First-principles data

Compound, Space group, System, Method, Remark, Cell volume per atom [Å3/atom], observed
FeTe2, P-3m1, -, DFT (LDA), not the ground state, 22, FeTe2 (Pnnm): volume 21.44 Å³/atom (diffraction)
Cd8Se2Te3S3, Pm, -, MACE-MPA-0 (machine-learned potential), -, 31, -
Ti3Ni3Ga2B, Amm2, "biaxial ε_∥ = -1%, (001) plane", DFT-PBEsol, -, 12, -
ScYO3, R32, -, DFT-PBE, -, 13, -
ScPt3B, Pm-3m, -, DFT (r2SCAN), -, 15, -
Co2PtNiSi4, Pm, -, SevenNet-0 (machine-learned potential), -, 13, -
NiAs-type chromium monotelluride, -, ferromagnetic (10-10) planes stacked antiferromagnetically, DFT-PBE, -, 23, CrTe (P63/mmc): volume 21.31 Å³/atom (diffraction)
PbAsO3, Fm-3m, -, SevenNet-l3i5 (machine-learned potential), -, 13, -
cubic barium titanate, -, "ε_[111] = +3%, uniaxial", DFT (r2SCAN), -, 13, unstrained BaTiO3 (Pm-3m): volume 13.61 Å³/atom (diffraction)
purple plague (AuAl2), Fm-3m, "ε_[111] = -0.5%, uniaxial", DFT (r2SCAN), -, 18, unstrained AuAl2 (Fm-3m): volume 18.00 Å³/atom (diffraction)
MgAl, R-3m, "ε_[1-100] = -2%, uniaxial", DFT-PBE, -, 20, -
GaAlP2, P-4m2, -, PW91, -, 21, -